Calculated properties

Sc3N [R-3c] by GGA-PBEsol → cell volume per atom 18 A^3/atom
hexagonal NbSe₂ [P6₃/mmc, no. 194], +3% [1-100] uniaxial strain by r²SCAN+D3(BJ) → cell volume per atom 22 A^3/atom [experiment: unstrained NbSe2 (P-6m2): volume 22.24 Å³/atom (diffraction)]
orthorhombic LaTlS₂ [Imma, no. 74] by MACE-MPA-0 (machine-learned potential) → cell volume per atom 28 A^3/atom
B3 BeS, biaxial ε_∥ = +1%, (001) plane by HSE06 → cell volume per atom 14 A^3/atom
tetragonal Ni₅Pd [P4/mmm, no. 123], FM spin arrangement by r²SCAN → cell volume per atom 11 A^3/atom
KSbBr4 [C2/m] by PBEsol+D3 → cell volume per atom 32 A^3/atom
cubic CoRu₂Sb [Fm-3m, no. 225], biaxial ε_∥ = +1%, (111) plane by r²SCAN+rVV10 → cell volume per atom 14 A^3/atom
orthorhombic FePt₃Ni₂ [Cmmm, no. 65] by EAM (force field) → cell volume per atom 13 A^3/atom
cubic SiF₄ [I-43m, no. 217] by vdW-DF2 → cell volume per atom 15 A^3/atom [experiment: volume 15.83 Å³/atom (diffraction)]
tetragonal Au₉AgIn₂ [I4/mmm, no. 139], ordered, space group I4/mmm, 67% unlike pairs by SevenNet-0 (machine-learned potential) → cell volume per atom 19 A^3/atom
orthorhombic Ni₃AuCu₂Sn₂ [Amm2, no. 38] by GGA-PBEsol → cell volume per atom 14 A^3/atom
tetragonal HfCr₄Al₃ [P4/mmm, no. 123] by MACE-MPA-0 (machine-learned potential) → cell volume per atom 15 A^3/atom